| Compound | Space group | System | Functional | Volume [Å³ per atom] | expt. |
|---|---|---|---|---|---|
| platinum silicide | P63mc, #186 | - | DFT (LDA) | 18.5 | PtSi (Pnma): volume = 14.79 Å³/atom (diffraction) |
| Ga2InN3 | I-4m2, #119 | - | r²SCAN+D3(BJ) | 12.6 | - |
| Y2InGaO6 | P-6m2 | - | DFT-r2SCAN | 13.3 | - |
| Eu3GaO | Pm-3m, #221 | uniaxial [111] strain of -1.5% | DFT-PBE | 24.1 | - |
| molybdenum diboride | P63/mmc, #194 | - | DFT-PBEsol | 9.4 | MoB2 (P6/mmm): volume = 8.27 Å³/atom (diffraction) |
| gallium nitride | - | (0001) in-plane biaxial strain of +3% | DFT-PBE | 12.3 | unstrained GaN (P63mc): volume = 11.52 Å³/atom (diffraction) |
| cadmium chloride | P42/mnm, #136 | - | WC | 24.9 | CdCl2 (R-3m): volume = 24.94 Å³/atom (diffraction) |
| Pb3HfZr2Se9 | P3m1 | - | DFT-r2SCAN | 29.9 | - |
| orthorhombic tridymite (silica) | C2221, #20 | - | MACE-MPA-0 (machine-learned potential) | 15.8 | volume = 15.08 Å³/atom (diffraction) |
| Cd2Se2Te3Zn3 | Cm, #8 | - | Stillinger-Weber (force field) | 28.0 | - |
| Ni2AlAs | Pmc21 | +1% biaxial strain in the (100) plane | SevenNet-0 (machine-learned potential) | 13.5 | - |
| B2 thorium monoarsenide | - | - | PET-OMat-S (machine-learned potential) | 24.5 | ThAs (Fm-3m): volume = 26.62 Å³/atom (diffraction) |
| Lu2O6ScY | R32, #155 | under 6 GPa | DFT-PBEsol | 12.7 | - |
| lanthanum lutetium oxide | Pnma, #62 | under 4 GPa | PBEsol+D3 | 14.0 | - |
| Fe2RuNi2 | I4mm | - | PET-OMat-S (machine-learned potential) | 11.8 | - |
| CdMg2Se8Sn5 | Pm, #6 | (001) in-plane biaxial strain of +2.4% | rev-vdW-DF2 | 28.7 | - |
| FeMnSeTe | Pmm2, #25 | - | DFT (LDA) | 19.0 | - |
| PtRu2Ta | Fm-3m, #225 | - | DFT-PBE | 15.4 | - |
| Mo2S3Te | Cm, #8 | uniaxial [001] strain of +1% | PBE+D3(BJ) | 19.1 | - |
| TaMo3As4 | Fmm2 | - | SevenNet-l3i5 (machine-learned potential) | 16.7 | - |
| AlBiO3 | I4/mcm, #140 | under 16 GPa | MACE-MPA-0+D3(BJ) (machine-learned potential) | 10.2 | - |
| HfS4Zr | P21/m, #11 | - | SevenNet-l3i5 (machine-learned potential) | 20.3 | - |
| double perovskite Ba2MgO6Te | - | - | LAK | 13.7 | - |
| spinel CoNi2S4 | Fd-3m | +2.4% biaxial strain in the (001) plane | PET-OMAD-S (machine-learned potential) | 14.5 | - |
| B4N3P | Pmm2, #25 | - | DFT-PBEsol | 7.2 | - |
| vacancy-ordered double perovskite rubidium hafnium chloride | - | - | DFT-PBE | 30.6 | - |
| bismuth | P4/nmm, #129 | - | DFT-PBEsol | 33.4 | Bi (R-3m): volume = 35.38 Å³/atom (diffraction) |
| ZrTaCu2 | P4mm | - | PET-OMat-S (machine-learned potential) | 16.2 | - |
| InBNP | Pmm2 | - | r²SCAN+rVV10 | 17.7 | - |
| alpha-cristobalite-like carbon dioxide | - | - | DFT-PBE | 7.8 | CO2 (Pa-3): volume = 14.82 Å³/atom (150 K, diffraction) |
| Bi4LaPt4Y3 | Cm, #8 | - | DFT-PBEsol | 25.1 | - |
| GaIn3SSe3 | P3m1, #156 | (0001) in-plane biaxial strain of +1% | PBE+D3(BJ) | 27.6 | - |